Calculated properties

Task: estimate the AM05 result for Sr2CN2H2 (P-3m1).
Answer: calculated energy band gap 3.04 eV

Task: estimate the HSE06+D3 result for C4H8N2O4 (C2/m) (under 8 GPa).
Answer: calculated energy band gap 4.48 eV

Q: What does LDA (VWN) give for LaPtGa2 (Cmmm)?
A: The calculated energy band gap is 0.00 eV.

Task: estimate the DFT-HSE06 result for Co4Pd3Ni3 (P3m1) (uniaxial strain ∥ [11-20]: -2%).
Answer: calculated energy band gap 0.00 eV

Task: estimate the PBEsol+D3(BJ) result for BaSrCa2Bi2O (I4mm).
Answer: calculated energy band gap 0.57 eV

Task: estimate the DFT-HSE06 result for Nb2Ag (P4/nmm).
Answer: calculated energy band gap 0.00 eV

Task: estimate the DD-r2SCANH result for InSO3H (P-1) (at the lattice parameters of InSeO3H).
Answer: calculated energy band gap 3.48 eV

Q: What does DFT-PBEsol give for a 2D sheet of yttrium iodide (YI3) (at the lattice parameters of NpI3)?
A: The calculated energy band gap is 1.98 eV.

Q: What does DFT-r2SCAN give for Lu2YAlO6 (R-3) (at the lattice parameters of La2YAlO6)?
A: The calculated energy band gap is 4.27 eV.

Task: estimate the M06-SX result for Ba4SbTe2I (I4/mmm).
Answer: calculated energy band gap 1.25 eV

Q: What does DFT (LDA) give for Mg4CdZnS6 (P2/m) (under 2 GPa)?
A: The calculated energy band gap is 1.25 eV.

Q: What does DFT-PBEsol give for uranium diantimonide (USb2) (P4/nmm) (uniaxial strain ∥ [100]: +1.5%)?
A: The calculated energy band gap is 0.00 eV.
In experiments on unstrained USb2 (P4/nmm), the band gap is 0 eV (a metal, no gap).